Simulation summary

Compound & Symmetry & experiment & Theory & Result \\
\hline
BiSbTe5 & Cm & - & rVV10 & avg. distance from Sb to its 3 NNs 2.968 Å; avg. distance from Bi to its 3 NNs 3.048 Å \\
CaMg5Bi4 & P-3m1 & - & PET-OMAD-S (machine-learned potential) & compression modulus 39 GPa \\
ordered Ba0.5Sr0.5In2O4 & Pm & - & HISS+SOC & hole eff. mass (directional harmonic avg.) 1.398 m₀ \\
mercuric telluride & F-43m & volume 33.70 Å³/atom (diffraction) & WC & volume per atom 35 Å^3/atom \\